Calculated properties

Experiment gives unstrained C (P63/mmc) a volume of 8.82 Å³/atom (diffraction). With optB88-vdW, we obtain for graphite (C) (P6_3/mmc) ((0001) plane strained biaxially by -1%) a mean atomic volume of 8.5 Å3/atom.